First-principles data

AlBN₂ in P-6m2, at 2 GPa
functional: GW (G0W0 from LDA)
calculated Eg^dir: 3.660 eV

ZnB2I8 in P-3m1
functional: HSE06@PBE
calculated Eg^dir: 1.107 eV

Ag₂SiTeO₆ in R3, +3.6% biaxial strain in the (0001) plane
functional: r2SCAN+D4
calculated Eg^dir: 0.417 eV

LiCaGaF6 in P-31c
functional: PBE+D3
calculated Eg^dir: 6.413 eV

Si₇Ge in P-43m, +2.4% biaxial strain in the (001) plane
functional: GW (G0W0 from PBE)
calculated Eg^dir: 0.652 eV

zinc telluride (ZnTe), at 1 GPa
functional: DFT (PBE)
calculated Eg^dir: 1.173 eV
experiment: ZnTe (F-43m) at ambient pressure: band gap = 2.39 eV (2 K)

Sn₂GeSi in P-4m2
functional: HSE06+D3(BJ)
remark: doubtful: the step to a band edge, which was taken from another method's bands, may not hold here
calculated Eg^dir: 0.643 eV

magnesium lead oxide (MgPbO₃) in Pnma, at 5 GPa
functional: PBEsol+SOC
calculated Eg^dir: 0.833 eV

CdZnSeTe in P3m1
functional: HSE03
calculated Eg^dir: 0.652 eV

Ge4SeTe3 in C2/m
functional: DFT (PBEsol)
calculated Eg^dir: 0.228 eV

cesium gold sulfide (Cs₄Au₆S₅) in P31m, +1.5% biaxial strain in the (0001) plane
functional: AM05
calculated Eg^dir: 2.358 eV

barium lanthanum gallium oxide (BaLaGaO₄) in I4mm, +3% uniaxial strain along [001]
functional: GW (G0W0 from PBE)
calculated Eg^dir: 4.572 eV